DFT results

Crystal  Symmetry  System  Theory  Result  lab value
luzonite Cu3AsS4  -  -  the study of doping limits (r2SCAN, against HSE06's band edges)  depth of the n-type pinning level below the bottom of the conduction band 0.14 eV; p-type doping limit above the VBM -1.17 eV; lower of the n-type and p-type doping limits -1.17 eV  -
Fe4ZrSc  F-43m, #216  -  DFT-r2SCAN  calculated E_gap 0.00 eV  -
Co3Fe2Mn  P-3m1, #164  -  DFT-r2SCAN  B0 206 GPa  -
SnNb3H  Ama2, #40  (101) surface plane  DFT-r2SCAN  surface energy 1.91 J/m2  -
Mg2Ti3O8  P63mc  -  r2SCAN+rVV10  ρ_calc 3.80 g/cm^3; decomposition energy (negative if stable) 52 meV atom⁻¹; energy of cohesion 6.42 eV/atom  -
Ti5Si2C3 MAX phase  -  -  DFT-PBEsol  enthalpy of formation -0.90 eV/atom  -
ordered Mg0.5Zn0.5S  I-42d, #122  -  DFT-r2SCAN  enthalpy of formation -1.31 eV/atom  -
YO(NO3)  Pcca  -  DFT-HSE06  calculated E_gap 4.58 eV  -
Pd7La3Ge4  Immm, #71  -  DFT-r2SCAN  total magnetic moment per atom 0.00 μB/atom  -
CuV23Sc4Ge24  C2, #5  -  DFT-r2SCAN  total magnetic moment per atom 0.01 μB/atom  -
Zn2MgSe3  Cc, #9  substitutional sodium on the magnesium site  the study of a defect (r2SCAN, against HSE06's band edges, with one trapped carrier's self-interaction removed)  defect formation energy E_f (EF at midgap, most favorable chemical potentials) 0.43 eV  -
Ti3Ba4O10  Fmm2, #42  -  DFT-HSE06  calculated minimum vertical gap between the valence and conduction bands 4.08 eV; calculated fundamental gap including spin–orbit effects 3.84 eV  -
HfCu2Ba2Se5  C2/m, #12  (111) surface plane  DFT-r2SCAN  surface energy 0.41 J/m2  -
Cu4ZrGdSi4  P4/mmm, #123  (102) surface plane  DFT-r2SCAN  work function 3.62 eV  -
arsenic trisulfide (As2S3)  P2_1/c, #14  -  HSE06+D3  calculated minimum vertical gap between the valence and conduction bands 2.75 eV; calculated fundamental gap including spin–orbit effects 2.51 eV; ρ_calc 3.75 g/cm^3; decomposition energy (negative if stable) -30 meV atom⁻¹  band gap = 2.7 eV (monoclinic alpha (orpiment), optical absorption), density = 3.5 g/cm³ (orpiment, specific gravity); As2S3 (phase not stated): smallest direct gap = 2.8 eV (single crystal, absorption)
double perovskite WFeCa2O6  P2_1/c, #14  -  r2SCANh  total magnetic moment per atom 0.00 μB/atom  -